Rb2MnU3O11 (R-3c): calculated and measured properties

Volume
- calculated, r2SCAN+U: 15.05 Å³/atom
- experiment: 14.92 Å³/atom (296 K, diffraction)